Q: What does DFT (r2SCAN) give for CrFeAs2 [No. 164] ((0001) in-plane biaxial strain of +1.5%)?
A: The mean density of states in a window of roughly ±0.2 eV centred on EF is 0.972 states/eV per atom, the mean carrier speed at the Fermi energy is 2.850 10⁵ m/s, the spin polarization near EF is -43.90 % and the largest single-site spin moment (m_max) is 3.057 μB.

Q: What does DFT-LDA give for SnGeSiN4 [P21/m] (-3% biaxial strain in the (001) plane)?
A: The ΔE vs. the undeformed cell is 22.25 meV per atom and the average of the two in-plane principal stresses (tension taken as positive) is -9.396 GPa.

Task: estimate the DFT (r2SCAN) result for K2TaNbO6 [R3m] (at 4 GPa).
Answer: lattice constant a 5.616 Å, c 13.77 Å and density 5.936 g/cc

Q: What does SCAN give for Ge4HfSnO8 [P2/m]?
A: The calculated band gap is 1.8 eV.

Q: What does DFT (PBE) give for Ag3NaCl2Br2 [No. 166] (P = 1 GPa)?
A: The lattice constant a is 4.045 Å, the c is 39.15 Å, the density is 5.184 g/cc, the average distance from each atom to its closest neighbor is 2.837 Å and the mean distance d_avg of the 6 nearest atoms from the Na site is 2.821 Å.

Q: What does MACE-MPA-0+D3(BJ) (machine-learned potential) give for LuTaO4 (lutetium tantalate) [No. 119]?
A: The volume is 14 Å³/atom.
Measurements on LuTaO4 (P2/c) find a volume of 11.92 Å³/atom (diffraction).

Task: estimate the DFT (PBE) result for SrPbZrHfO6 [No. 82].
Answer: lowest zone-center optical phonon frequency (negative if imaginary) -87.80 cm-1

Task: estimate the SevenNet-l3i5 (machine-learned potential) result for Li2NbBiO6 [No. 146].
Answer: volume 12 Å³/atom

Task: estimate the DFT-LDA result for IrRhAl2 [P4/mmm].
Answer: volume 13 Å³/atom

Q: What does DFT (PBE) give for Al3As2Sb [Imm2]?
A: The arithmetic mean of the Voigt and Reuss shear moduli is 35.42 GPa and the Young's modulus E in the Hill approximation is 88.86 GPa.

Task: estimate the DFT (PBEsol) result for NbMoPt2 [No. 6] ((001) in-plane biaxial strain of -2%).
Answer: mean density of states in a window of roughly ±0.2 eV centred on EF 0.883 states/eV per atom, ΔE vs. the undeformed cell 16.57 meV per atom and average of the two in-plane principal stresses (tension taken as positive) -7.930 GPa

Task: estimate the DFT (PBE) result for ScZr4Fe5In5 [R3m].
Answer: net magnetization 0.1 μB per atom